1. MoSe2, Nb_Mo defect in a sheet, with 25% niobium: SCAN calculated max. energy gap near E_F 1.578 eV, calculated occupied-unoccupied gap 0.000 eV
2. Ge5SiN8 in Pm: DFT-PBEsol calculated max. energy gap near E_F 2.498 eV, calculated occupied-unoccupied gap 2.498 eV
3. In2GeSiO7 in Cm, H_O defect (site 3 of 5), site fraction 1/21: DFT (LDA) calculated max. energy gap near E_F 2.338 eV, calculated occupied-unoccupied gap 0.000 eV
4. AlGaN2 in P3m1: HSEsol calculated max. energy gap near E_F 3.988 eV, calculated occupied-unoccupied gap 3.988 eV
5. Cs2ScAgCl6 in Fm-3m, neutral V_Cl defect, supercell size: 30 atoms: DFT-PBEsol calculated max. energy gap near E_F 1.522 eV, calculated occupied-unoccupied gap 0.158 eV
6. La2O3 in P6/mmm, (0001) biaxial strain, ε_∥ = +2%: DFT (r2SCAN) calculated max. energy gap near E_F 1.936 eV, calculated occupied-unoccupied gap 1.936 eV [experiment: unstrained La2O3 (P-3m1): band gap = 6.0 eV (approximate)]
7. diamond cubic Si in Fd-3m, B_Si defect, site fraction 1/32: GFN1-xTB (tight binding) calculated max. energy gap near E_F 0.534 eV, calculated occupied-unoccupied gap 0.000 eV [experiment: undoped Si (diamond structure, Fd-3m): band gap = 1.12 eV]
8. Ga4SeS3 in P3m1: r²SCANh calculated max. energy gap near E_F 2.237 eV, calculated occupied-unoccupied gap 2.237 eV
9. GeSi4C5 in R3m: PBE0@PBE calculated max. energy gap near E_F 3.100 eV, calculated occupied-unoccupied gap 3.100 eV
10. MgZnO2 in P3m1, neutral H interstitial, under -1.5% of biaxial strain in the (0001) plane, 36-atom cell: WC calculated max. energy gap near E_F 1.657 eV, calculated occupied-unoccupied gap 0.000 eV [experiment: MgZnO2 (alloy, P63mc): band gap = 4.5 eV (film)]
11. elpasolite Cs2NaYF6 in Fm-3m: HSE06@PBE calculated max. energy gap near E_F 9.363 eV, calculated occupied-unoccupied gap 9.363 eV
12. CdSe in Cmc21, (11-20) biaxial strain, ε_∥ = -0.8%: HSE03 calculated max. energy gap near E_F 1.443 eV, calculated occupied-unoccupied gap 1.443 eV [experiment: unstrained CdSe (phase not stated): band gap = 1.73 eV (bulk macrocrystals)]